First-principles data

We ran r2SCAN+SOC on Cd2TaAlB8 (P6/mmm) and found that its cell volume per atom is 10.1 A^3/atom.
We ran r2SCAN meta-GGA on PdSi2 (Fm-3m) and found that its cell volume per atom is 16.0 A^3/atom.
When Au2AgPd2Sn (P-4m2) is calculated with r2SCAN meta-GGA, the cell volume per atom is 20.0 A^3/atom.
When Ba2Er2O5 (C2/m) is calculated with MACE-MPA-0 (machine-learned potential), the cell volume per atom is 17.5 A^3/atom.
When CaB2HfO6 (R-3c) (-1.2% biaxial strain in the (0001) plane) is calculated with DFT (PBEsol), the cell volume per atom is 11.1 A^3/atom.
When FrPtClF5 (Cm) is calculated with r2SCAN-L, the cell volume per atom is 20.3 A^3/atom.
We ran DFT (PBEsol) on LiSeSbS (Pm) and found that its cell volume per atom is 22.0 A^3/atom.
We ran PET-MAD-S 1.6 (machine-learned potential) on AlCuZn2 (P63/mmc) and found that its cell volume per atom is 14.4 A^3/atom.
When nickel arsenide sulfide (NiAsS) (Pmn21) is calculated with r2SCAN+rVV10, the cell volume per atom is 15.5 A^3/atom. Experimentally, NiAsS (P213) has a volume of 15.34 Å³/atom (diffraction).
When LaMo2Si2N (I4/mmm) is calculated with r2SCAN meta-GGA, the cell volume per atom is 16.9 A^3/atom.
We ran rVV10 on NbSnS2Se2 (P-3m1) (-2.4% biaxial strain parallel to (0001)) and found that its cell volume per atom is 22.4 A^3/atom.
We ran OFR2 on Hf2TaTiN2 (Amm2) and found that its cell volume per atom is 13.9 A^3/atom.
We ran SevenNet-l3i5 (machine-learned potential) on orthorhombic platinum monosilicide (+1.5% biaxial strain parallel to (100)) and found that its cell volume per atom is 15.6 A^3/atom. Measurements on unstrained PtSi (Pnma) find a volume of 14.95 Å³/atom (diffraction).
When Hg3ZnTe4 (I-42m) is calculated with r2SCAN meta-GGA, the cell volume per atom is 33.6 A^3/atom.
When HfW2TiSi4 (Pm) is calculated with r2SCAN+SOC, the cell volume per atom is 15.0 A^3/atom.
When lead metastannate (PbSnO3) (R-3) (at a pressure of 9 GPa) is calculated with r2SCAN meta-GGA, the cell volume per atom is 14.6 A^3/atom. Experiment gives PbSnO3 (Fd-3m) at ambient pressure a volume of 15.39 Å³/atom (diffraction).
We ran TM on HfSnO4 (P21/c) and found that its cell volume per atom is 12.4 A^3/atom.
We ran rMS-RPBEl on In3Al3NP5 (P3m1) (ε_[1-100] = +1.5%, uniaxial) and found that its cell volume per atom is 21.9 A^3/atom.
We ran PET-MAD-S 1.6+D3(BJ) (machine-learned potential) on Mg3N2 (R-3c) (-0.5% uniaxial strain along [0001]) and found that its cell volume per atom is 11.7 A^3/atom.
We ran MACE-MPA-0 (machine-learned potential) on Ba2BiO6 (Fm-3m) and found that its cell volume per atom is 17.7 A^3/atom.
When matlockite-type BaFCl (P4/nmm) is calculated with PET-MAD-S 1.6 (machine-learned potential), the cell volume per atom is 23.5 A^3/atom. As measured, it has a volume of 23.25 Å³/atom (diffraction).
When BeHg5Se4Te2 (P3m1) is calculated with PET-OMAD-S (machine-learned potential), the cell volume per atom is 28.7 A^3/atom.
When Sr2RuBO6 (Fm-3m) is calculated with HSE06 hybrid DFT (remark: not the ground state), the cell volume per atom is 10.2 A^3/atom.
We ran CHGNet 0.3.0 (machine-learned potential) on dihafnium selenide (Hf2Se) (P63/mmc) and found that its cell volume per atom is 21.0 A^3/atom.